Calculations on Al$_4$MnNi$_2$ [R$\bar{3}$m] with r²SCAN+rVV10 yield a density of states within about 0.2 eV of the Fermi level of 0.391 states/eV per atom, a spin polarisation near the Fermi level of -13.94 % and a largest spin moment on one atom of 3.273 μB.
Calculations on C$_5$TiV$_4$ [R$\bar{3}$m] (+1% equibiaxial strain in (0001)) with r²SCAN+D3(BJ) yield a density of states within about 0.2 eV of the Fermi level of 0.385 states/eV per atom, an energy relative to the unstrained cell of 3.814 meV/atom and a mean in-plane stress, positive in tension of 6.635 GPa.
Calculations on zirconium monogermanide [P6$_3$/mmc] with PBEsol yield a density of states within about 0.2 eV of the Fermi level of 0.412 states/eV per atom and a mean Fermi velocity of 4.212 10⁵ m/s.
Calculations on Ag$_5$Ga$_2$ [P$\bar{1}$] with SG4 yield a density of states within about 0.2 eV of the Fermi level of 0.269 states/eV per atom.
With r²SCAN+rVV10, we obtain for Ti3MoAl2 [P-3m1] (-0.75% uniaxial strain along [0001]) (remark: doubtful: the average over energy may be far from the value at the Fermi level itself, and can even change the other way) a density of states within about 0.2 eV of the Fermi level of 0.395 states/eV per atom.
With PBEsol, we obtain for NiPt$_6$Ru [P4/mmm] (fixed RuIr$_6$Ni cell) a density of states within about 0.2 eV of the Fermi level of 1.487 states/eV per atom, a spin polarisation near the Fermi level of -6.31 %, a shear modulus (Hill average) of 129.6 GPa, a Young's modulus (Hill average) of 348.2 GPa, an elastic constant C11 of 504.5 GPa and an elastic constant C12 of 311.1 GPa.
Calculations on C$_5$Mo$_2$Ti$_2$W [R3m] with LAK yield a density of states within about 0.2 eV of the Fermi level of 0.456 states/eV per atom.
Calculations on LaN$_2$Zr [R$\bar{3}$m] with OFR2 yield a density of states within about 0.2 eV of the Fermi level of 0.277 states/eV per atom and a mean Fermi velocity of 7.142 10⁵ m/s.
Calculations on NbO$_6$Sr$_2$Ti [Fm$\bar{3}$m] with HSE06 yield a density of states within about 0.2 eV of the Fermi level of 0.165 states/eV per atom.
With LDA, we obtain for Au$_3$Ni$_4$ [I4/mmm] a density of states within about 0.2 eV of the Fermi level of 1.320 states/eV per atom, a spin polarisation near the Fermi level of -66.82 % and a largest spin moment on one atom of 0.461 μB.
Calculations on Fe$_8$Ir [I4/mmm] with HSE06 (remark: doubtful: it relaxed to a cell whose proportions differ from the given one's by over 8%) yield a density of states within about 0.2 eV of the Fermi level of 0.467 states/eV per atom, a spin polarisation near the Fermi level of -59.01 % and a largest spin moment on one atom of 3.189 μB.
Calculations on Cu$_5$Ti$_3$ [Cmmm] with r2SCAN yield a density of states within about 0.2 eV of the Fermi level of 1.055 states/eV per atom.
With MS-PBEl, we obtain for Ni$_4$SbSn [P4mm] (sheared by +4.5% between the [001] and [110] axes) a density of states within about 0.2 eV of the Fermi level of 0.687 states/eV per atom.
Calculations on Co3Ni [P63/mmc] with OFR2 yield a density of states within about 0.2 eV of the Fermi level of 0.603 states/eV per atom, a spin polarisation near the Fermi level of -50.03 % and a largest spin moment on one atom of 1.688 μB.
Calculations on Re$_2$S$_4$Se$_2$V [P3m1] with r²SCAN+D3(BJ) yield a density of states within about 0.2 eV of the Fermi level of 0.534 states/eV per atom, a spin polarisation near the Fermi level of 19.32 % and a largest spin moment on one atom of 1.002 μB.
With PBEsol, we obtain for AlNV$_3$ [Cmcm] (fixed V$_3$GaN cell) a density of states within about 0.2 eV of the Fermi level of 0.830 states/eV per atom.
Calculations on Co$_3$Ge$_3$PdSi [Cm] (-0.8% equibiaxial strain in (100)) with HISS yield a density of states within about 0.2 eV of the Fermi level of 0.208 states/eV per atom, an energy relative to the unstrained cell of 1.158 meV/atom and a mean in-plane stress, positive in tension of -1.941 GPa.
Calculations on Mn$_7$Pd$_3$ [C2/m] with r2SCAN (remark: doubtful: it relaxed to a cell whose proportions differ from the given one's by over 8%) yield a density of states within about 0.2 eV of the Fermi level of 0.579 states/eV per atom, a spin polarisation near the Fermi level of -49.54 % and a largest spin moment on one atom of 4.119 μB.
Calculations on Fe$_3$Sn [P6$_3$/mmc] (fixed Fe$_3$Ga cell) with PBEsol yield a density of states within about 0.2 eV of the Fermi level of 0.747 states/eV per atom, a spin polarisation near the Fermi level of -38.48 %, a largest spin moment on one atom of 2.000 μB, a magnetocrystalline anisotropy (positive for an easy axis) of -0.021 meV/atom, a magnetocrystalline anisotropy per volume (positive for an easy axis) of -0.286 MJ/m³ and an orbital moment of the most magnetic element of 0.048 μB. Measurements on Fe3Sn (P63/mmc) find a magnetic anisotropy constant of -1.23 MJ/m³ (at 2 K, by magnetometry, on a single crystal). Measurements on unstrained Fe3Sn (D0_19, P63/mmc) find an ordered moment of 2.27 μB (for Fe, 77 K).
Calculations on AuCoCuNi$_2$ [P4mm] (-1.6% equibiaxial strain in (001)) with HSE06 (remark: doubtful: the cell isn't fully relaxed) yield a density of states within about 0.2 eV of the Fermi level of 0.356 states/eV per atom, a spin polarisation near the Fermi level of -36.57 %, a largest spin moment on one atom of 2.325 μB, an energy relative to the unstrained cell of 5.244 meV/atom and a mean in-plane stress, positive in tension of -2.793 GPa.
Calculations on Cu$_4$KS$_3$ [P4/mmm] (+2% equibiaxial strain in (001)) with optB88-vdW yield a density of states within about 0.2 eV of the Fermi level of 0.505 states/eV per atom.
With optB88-vdW, we obtain for Ti3SbO2 [P-3m1] (at 12 GPa) a density of states within about 0.2 eV of the Fermi level of 0.792 states/eV per atom.
Calculations on N$_3$NbTi$_2$ [Immm] (under biaxial strain of -3% in the (010) plane, other dimensions fixed) with PBEsol yield a density of states within about 0.2 eV of the Fermi level of 0.397 states/eV per atom, an energy relative to the unstrained cell of 49.94 meV/atom and a mean in-plane stress, positive in tension of -29.50 GPa.
Calculations on PdSn$_6$ [P4/mmm] with TPSS (remark: doubtful) yield a density of states within about 0.2 eV of the Fermi level of 0.400 states/eV per atom.